Calculated properties

Formula, Symmetry, System, Functional, Remark, Result, experimental value
Ga5Al2P2As5, R3m, -, MACE-MPA-0 (machine-learned potential), -, shear modulus (Hill average) 37.42 GPa; Young's modulus (Hill average) 96.42 GPa; elastic constant C11 133.4 GPa; elastic constant C12 51.94 GPa; elastic constant C13 42.92 GPa; elastic constant C33 141.8 GPa, -
Cd₃Pt₃SbSn, Pmm2, -, PBE, -, formation energy -0.18 eV/atom, -
PbSi3C2Ge2, P3m1, -, revPBE+D3(BJ), without LO-TO splitting, highest zone-center phonon frequency 737 cm-1, -
AlGa₂N₃, P6₃mc, -, PET-OMat-S (machine-learned potential), -, energy relative to the P3m1 order with 17% unlike pairs 0.512 meV/atom, -
CrI₂, P2₁, +3% biaxial strain in the (010) plane, vdW-DF-C09, -, net magnetic moment 0.00 μB/atom, -
S₂Zr, P4₂/nmc, -, r²SCAN, -, calculated band gap 1.19 eV, S2Zr (P-3m1): band gap 1.7 eV
GaSSeTl, -, two-dimensional (2D) nanosheet, PBE, -, lowest optical phonon at the zone centre (negative if imaginary) 38.87 cm⁻¹, -
AsBiFe₂O₆, R3, +3% biaxial strain in the (0001) plane, PET-OMat-S (machine-learned potential), -, volume 14.2 Å³/atom, -
CaCr3Mn4O12, Im-3, -, r²SCAN, -, net magnetic moment 1.20 μB/atom, -
tungstenite (S₂W), P6₃/mmc, at 0.5 GPa, HSE06@PBE, -, calculated smallest direct gap 2.402 eV, "S2W (P63/mmc): smallest direct gap 1.97 eV (roughly, as the A exciton's energy, at an unstated temperature, by spectroscopic ellipsometry, on exfoliated multilayer flakes)"
BaCaO₄Ti, I4mm, -, rigid-ion Morse (force field), -, bulk modulus 107 GPa, -
ceria (CeO2), Fm-3m, -, SCAN, doubtful; without LO-TO splitting, highest zone-center phonon frequency 427 cm-1, "highest zone-centre phonon 462 cm⁻¹ (cubic fluorite, powder, Raman spectroscopy)"
CdNaSb, Pnma, +0.8% biaxial strain in the (001) plane, MACE-MPA-0 (machine-learned potential), -, "energy relative to the unstrained cell 0.506 meV/atom; mean in-plane stress, positive in tension 0.363 GPa", -
Cr₂I₂OTe, Pmm2, -, HSE06, -, calculated band gap 0.00 eV, -
F₃LiZn, Pnma, -, LDA, without LO-TO splitting, highest zone-center phonon frequency 531 cm-1, -
AlO₃Y, R32, -, MACE-MPA-0 (machine-learned potential), -, formation energy -3.24 eV/atom, "AlO3Y (perovskite, Pnma): formation enthalpy -1813.4 kJ/mol (298 K)"
NaPSr, P-62m, "+1% biaxial strain in the (0001) plane, other dimensions held", LDA, -, calculated band gap 0.96 eV, -
CdF₂, -, two-dimensional (2D) nanosheet, PBE+D3, -, calculated smallest direct gap 3.828 eV, -
O₆PbSrZr₂, Pmm2, -, PBE, -, lattice constant a 4.158 Å; lattice constant b 8.349 Å; lattice constant c 4.272 Å; density 6.420 g/cm³; mean distance to the nearest neighbour 2.162 Å; shortest distance from Sr to its first shell of neighbours 2.705 Å, -
GaBi, P63/mmc, -, LDA, -, density 9.281 g/cm³; mean distance to the nearest neighbour 2.929 Å; lattice constant a 3.984 Å; lattice constant c 7.253 Å; shortest distance from Bi to another atom 2.929 Å, -
Ga₂SSe, P-6m2, +1% uniaxial strain along [1-100], PET-OMAD-S+D3(BJ) (machine-learned potential), -, volume 21.7 Å³/atom, -
zeta′-Ag₂Ga, -, -0.5% biaxial strain in the (0001) plane, PBE, -, strain normal to the (0001) plane 0.365 %, -
Heusler LiPd2Ge, Fm-3m, -, PBE, -, volume 14.0 Å³/atom, -
HfMoN₂, P-6m2, at 10 GPa, rev-vdW-DF2, -, volume 10.6 Å³/atom, -
InN, -, +0.5% biaxial strain in the (11-20) plane, GFN1-xTB (tight binding), without LO-TO splitting, highest zone-center phonon frequency 430 cm-1, "InN (F-43m): highest zone-centre phonon 457 cm⁻¹ (film, Raman scattering)"
GeO₆Si₂, C222, +1.6% biaxial strain in the (010) plane, PBEsol+D3(BJ), doubtful, hole mass (harmonic mean over directions) 3.810 m_e, -
Cu₄RbTe₃, P4/mmm, +3% biaxial strain in the (001) plane, r²SCAN, -, strain normal to the (001) plane -4.178 %, -
BrCl₃Li₄, Cmmm, -, GW (G0W0@PBE), -, calculated smallest direct gap 7.874 eV, -
Ag₇Cu₅SbSn₃, Pmm2, +2.25% shear strain between [001] and [010], PBE, -, mean distance to the nearest neighbour 2.808 Å; shortest distance from Ag to its first shell of neighbours 2.732 Å; longest distance from Ag to its first shell of neighbours 3.457 Å, -
TiWRuAl2, I4mm, -, MACE-MPA-0 (machine-learned potential), -, formation energy -0.42 eV/atom, -
GeO₂Sn, P4mm, at 2 GPa, PET-OMat-S+D3(BJ) (machine-learned potential), without LO-TO splitting, highest zone-center phonon frequency 493 cm-1, -
AlSb, -, -, PBE, without LO-TO splitting, highest zone-center phonon frequency 305 cm-1, highest zone-centre phonon 319 cm⁻¹ (infrared reststrahlen reflectivity)